DFT (PBE) predicts that AgInAsCl in I2_12_12_1, orthorhombic (+2% (001) biaxial strain) has a volume of 30 Å^3/atom. WC predicts that Ta2NbCo9 in R3m has a density of electronic states g(E) within roughly 0.4 eV on either side of the Fermi level of 1.081 states/eV per atom. DFT (PBE) gives berlinite (AlPO4) (remark: doubtful) a m_h* (harmonic average over directions) of 3.906 m_e. optB86b-vdW gives TaNb3C4 in P-6m2 (+2.4% biaxial strain in the (0001) plane, other dimensions held) a theoretical band gap E_g of 0.0 eV. PBE+U predicts that RbNa2NiO3 in Pmmn, orthorhombic has a magnetic moment per atom of 0.0 μB per atom. PET-OMat-S+D3(BJ) (machine-learned potential) gives FeB2 in Pnma, orthorhombic (-1% (010) biaxial strain) (remark: without LO-TO splitting) a top zone-centre optical mode of 964 cm-1. DFT (LDA) gives a 2D sheet of SnPbSSe a conduction-band effective mass of 0.13 m_e. DFT (PBEsol) predicts that PbSrSn2O6 in P4/mmm, tetragonal has a theoretical band gap E_g of 1.4 eV. DFT (LDA) gives Al2PAs in Pmn21 (remark: doubtful) a m_h* (harmonic average over directions) of 0.445 m_e. MACE-MPA-0 (machine-learned potential) gives ZnHgTe2 in P-4m2 an E_form of -0.3 eV per atom. PET-MAD-S 1.6 (machine-learned potential) gives SiGe in Pmna, orthorhombic (-3% (001) biaxial strain) a lowest zone-center optical phonon frequency (negative if imaginary) of 81.67 cm-1. DFT (PBE) gives Pb3S2Se in P-3m1 (-0.75% uniaxial strain along [0001]) a lowest zone-center optical phonon frequency (negative if imaginary) of 31.01 cm-1. DFT (PBE) gives NaGe3P3 in Pmc2_1, orthorhombic (-3% biaxial strain parallel to (001), zero out-of-plane strain) a conduction-band effective mass of 0.37 m_e. WC predicts that GaAlO3 in R3c, rhombohedral (remark: doubtful: it includes the strain energy of another functional's geometry) has an E_form of -2.6 eV per atom. HSEsol gives ScYAl2N4 in P4/mmm, tetragonal a theoretical band gap E_g of 1.5 eV. DFT (PBEsol) predicts that a 2D sheet of GeSnS4 has an average in-plane Young's modulus Y_2D of 78.88 N/m. rev-vdW-DF2+U gives HfZr3O8 in Amm2, orthorhombic a theoretical E_g (direct) of 4.205 eV. DFT (PBE) gives Lu2ScAlO6 in R3 a theoretical band gap E_g of 4.2 eV. HSE06@PBE predicts that NaLiClBr in R3m, rhombohedral has a theoretical E_g (direct) of 5.583 eV. PET-OMat-S (machine-learned potential) gives Pb2SiGe3 in P3m1, trigonal (+3% biaxial strain parallel to (0001), zero out-of-plane strain) a total energy per atom referenced to zero strain of 16.37 meV/atom and a mean in-plane stress (negative in compression) of 2.757 GPa. DFT (LDA) predicts that Ge2N2O in Cmc21 (-3.6% biaxial strain in the (100) plane, other dimensions held) has a theoretical E_g (direct) of 3.078 eV. DFT (PBEsol) predicts that Ag3CuNi2Sn2 in P-4m2, tetragonal (+1.6% (001) biaxial strain) has a unit-cell parameter a of 4.243 angstrom, a cell length c of 6.848 angstrom, a crystallographic density D_x of 9.991 g cm⁻³, a mean nearest-neighbor separation of 2.700 angstrom, a d_min(Sn–first shell) of 2.673 angstrom and a distance from Sn to its farthest first-shell neighbor of 3.259 angstrom. DFT (LDA) gives Mo2SSe3 in Imm2 (+2% biaxial strain in the (010) plane, other dimensions held) a conduction-band effective mass of 0.62 m_e. Experimentally, InAs (P63mc) has a highest zone-centre phonon of 217.2 cm⁻¹ (nanostructure, 78 K, Raman scattering). DFT (PBEsol) gives wurtzite InAs in P6_3mc, hexagonal (remark: without LO-TO splitting) a top zone-centre optical mode of 213 cm-1. vdW-DF-cx gives Ti2S2SeTe in P3m1, trigonal a density of electronic states g(E) within roughly 0.2 eV on either side of the Fermi level of 0.369 states/eV per atom. As measured, unstrained KBe2BO3F2 (R-3c) has a = 4.42, c = 37.487 Å (291 K, diffraction). As measured, unstrained KBe2BO3F2 (R32) has a density of 2.4 g/cm³ (single crystal). DFT (PBEsol) predicts that KBe2BO3F2 in R-3c, rhombohedral (+2.4% uniaxial strain parallel to [0001]) has a unit-cell parameter a of 4.425 angstrom, a cell length c of 38.56 angstrom, a crystallographic density D_x of 2.346 g cm⁻³, a mean nearest-neighbor separation of 1.602 angstrom, a d_min(F–first shell) of 1.536 angstrom and a distance from F to its farthest first-shell neighbor of 1.536 angstrom. DFT (LDA) predicts that GeSiO4 in Cmmm, orthorhombic (+3% strain along [010], no Poisson relaxation) (remark: doubtful: it includes the strain energy of another functional's geometry) has a total energy per atom referenced to zero strain of 22.19 meV/atom. DFT (PBEsol) predicts that Ni4GeSi3 in R3, rhombohedral (+3% (0001) biaxial strain) (remark: doubtful) has a density of electronic states g(E) within roughly 0.2 eV on either side of the Fermi level of 0.364 states/eV per atom. DFT (PBEsol) gives WPt6Al6 in Cm (-3% biaxial strain in the (001) plane) a unit-cell parameter a of 10.08 angstrom, a lattice constant b of 7.469 angstrom, a crystallographic density D_x of 12.51 g cm⁻³, a mean nearest-neighbor separation of 2.538 angstrom and a distance from W to its farthest first-shell neighbor of 3.117 angstrom. DFT (PBE) gives Cs2Sn2Br3I3 in Pmmm, orthorhombic (+0.75% (001) biaxial strain) (remark: doubtful) a total energy per atom referenced to zero strain of 0.662 meV/atom. PET-OMat-S (machine-learned potential) gives Ga5P3As2 in R3m an E_form of -0.4 eV per atom. DFT (LDA) gives ScTi3N4 in Pm-3m, cubic a density of electronic states g(E) within roughly 0.2 eV on either side of the Fermi level of 0.393 states/eV per atom.